Compound; Space group; experiment; Theory; Result
LiLaAu₄O₈; Pmm2; -; r2SCAN; E_f -0.99 eV per atom
cubic SrSnO3; Pm-3m; SrSnO3 (Pnma): volume 13.13 Å³/atom (diffraction); r2SCAN; atomic volume 13.4 Å3/atom
Sn₆SiO₈; F-43m; Sn6SiO8 (P63mc): volume 18.77 Å³/atom (diffraction); r2SCAN; atomic volume 18.5 Å3/atom
Hf4ZrTi; P-6m2; -; PET-OMat, harmonic (on a structure that the potential relaxed and DFT didn't); "frequency of the softest zone-centre optic mode with a machine-learning interatomic potential (negative when imaginary) 46 cm^-1; ML-potential frequency of the top Gamma-point phonon excluding the LO shift 211 cm^-1; minimum phonon frequency over cell-doubling q-points with a machine-learned interatomic potential (negative values denote imaginary frequencies) 25 cm^-1; largest imaginary phonon frequency from a machine-learning potential (given as negative, 0 if none) 0 cm^-1; MLIP maximum phonon frequency 211 cm^-1; MLIP-predicted mean phonon wavenumber 113 cm^-1"